[r²SCAN+rVV10] rhombohedral Ce3K3S8Tl in R-3m, No. 166: volume per atom = 28.4 Å3/atom
[r²SCAN] orthorhombic InSc3Zr2 in Pmc21, No. 26: stiffness coefficient c11 = 140 GPa, stiffness coefficient c12 = 42.7 GPa, stiffness coefficient c13 = 52.4 GPa, stiffness coefficient c22 = 134 GPa, stiffness coefficient c23 = 45.3 GPa, stiffness coefficient c33 = 116 GPa
[r²SCAN+rVV10] trigonal Br6CsErPb in P312, No. 149: Er–Br nearest-neighbor distance = 2.77 Å, Pb–Br nearest-neighbor distance = 3.01 Å, Cs–Br nearest-neighbor distance = 3.55 Å
[r²SCAN+rVV10] orthorhombic CuP2Se in Pbca, No. 61: formation energy = -0.17 eV atom⁻¹
[HSE] SrV3O9 in C2221: highest O on-site moment magnitude within atom-centered spheres = 0.40 Bohr magnetons
[r²SCAN] hexagonal CrB2 (chromium diboride) in P63/mmc, No. 194: volume per atom = 7.8 Å3/atom; vs observed: CrB2 (P6/mmm): volume = 7.82 Å³/atom (diffraction)
[r²SCAN] trigonal MgO8Ru2Sr in P-3m1, No. 164: B/G = 3.30, longitudinal elastic wave velocity (v_l) = 4.66 km/s, sound velocity v_T (shear mode) = 2.16 km/s, average sound speed v_avg = 2.43 km/s, Debye temperature = 289 K, amorphous limit of the lattice thermal conductivity = 0.79 W/m-K
[r²SCAN+U] monoclinic CFeLi2NaO7P in P21, No. 4: EFG V_zz (Na) = 1.12 ×10²¹ V/m², Na quadrupolar asymmetry parameter η_Q = 0.99, Na NQCC (absolute value) = 2.82 MHz, highest nuclear quadrupole resonance frequency of sodium = 1.63 MHz, EFG V_zz (Fe) = 15.5 ×10²¹ V/m², Fe quadrupolar asymmetry parameter η_Q = 0.57